First-principles data

orthorhombic S2MoO9 (space group Cmmm, orthorhombic) by MS2 (remark: doubtful: it includes the strain energy of another functional's geometry) → formation energy -0.70 eV per atom
CSiO4 (space group R-3m), at 8 GPa by DFT (PBE) → lattice constant a 4.797 Å, lattice constant c 24.02 Å, density 2.166 g/cm³, mean distance to the nearest neighbour 1.445 Å
Ca2TiSiO6 (space group P4/mmm), -1.5% uniaxial strain along [001] by DFT (PBE) → volume 10.5 Å³ per atom; vs expt.: unstrained Ca2TiSiO6 (Fm-3m): volume 10.17 Å³/atom (diffraction)
tetragonal hafnium germanate (HfGeO4) (space group I-4m2, tetragonal), pressure: 6 GPa by r2SCAN+rVV10 → theoretical smallest direct gap 4.331 eV
trigonal Ge5Si3 (space group P3m1, trigonal), biaxially strained by +2.4% in the (0001) plane by optB88-vdW → theoretical band gap 0.00 eV
Y2Ru3Ni (space group R-3m), +1% biaxial strain in the (11-20) plane by DFT (PBEsol) → strain normal to the (11-20) plane -1.076 %
hexagonal Zr3Cu4Ge2 (space group P-62m, hexagonal), +2% axial strain in the [1-100] direction by DFT (PBEsol) → lattice constant a 6.458 Å, lattice constant c 3.940 Å, density 7.943 g/cm³, mean distance to the nearest neighbour 2.526 Å, shortest distance from Ge to its first shell of neighbours 2.476 Å, longest distance from Ge to its first shell of neighbours 2.777 Å
tetragonal V2Se8I (space group I422, tetragonal) by DFT (PBE) → volume 27.2 Å³ per atom